Within r2SCAN meta-GGA, orthorhombic ScIn2N3 [Cmc21] (uniaxial strain ε = +1% along [001]) is found to have a cell volume per atom of 15 Å3/atom.
tetragonal WO3 [P4/nmm] ((001) plane strained biaxially by -1.6%) was studied in r2SCAN meta-GGA, where its cell volume per atom equals 14 Å3/atom. In experiments on unstrained WO3 (P4/nmm), the volume is 13.83 Å³/atom (diffraction).
Within DFT (PBE), monoclinic NiPt3GeSi3 [Pm] ((010) plane strained biaxially by -3.6%) is found to have a cell volume per atom of 14 Å3/atom.
cubic TiO2 [Fm-3m] was studied in SevenNet-0 (machine-learned potential), where its cell volume per atom equals 9 Å3/atom. In the lab, TiO2 (P42/mnm) shows a volume of 10.38 Å³/atom (diffraction).
Within DFT (PBE), MgTe [Fm-3m] is found to have a cell volume per atom of 27 Å3/atom. In the lab, MgTe (P63mc) shows a volume of 33.00 Å³/atom (diffraction).
WP2 [C2/m] (+3% uniaxial strain along [001]) was studied in DFT (PBEsol), where its cell volume per atom equals 15 Å3/atom. In experiments on unstrained WP2 (C2/m), the volume is 14.60 Å³/atom (diffraction).
monoclinic Sn2Ge3 [Cm] ((001) plane strained biaxially by +2.25%) was studied in r2SCAN meta-GGA, where its cell volume per atom equals 28 Å3/atom.
Within DFT (PBEsol), orthorhombic InGaPSb [Pmm2] is found to have a cell volume per atom of 27 Å3/atom.
Ti2CN [R-3m] (-2% biaxial strain in the (0001) plane) was studied in GFN1-xTB (tight binding), where its cell volume per atom equals 9 Å3/atom.
Within vdW-DF-cx, cubic KNbF3 [Pm-3m] (P = 12 GPa) is found to have a cell volume per atom of 14 Å3/atom.
Within DFT (PBE), CsCl-type TaRu is found to have a cell volume per atom of 16 Å3/atom. When TaRu (Pm-3m) is measured, the volume is 16.19 Å³/atom (diffraction).
tetragonal Sc2In3GaN6 [P4mm] (uniaxial strain ε = +1.2% along [001]) was studied in DFT (PBE), where its cell volume per atom equals 12 Å3/atom.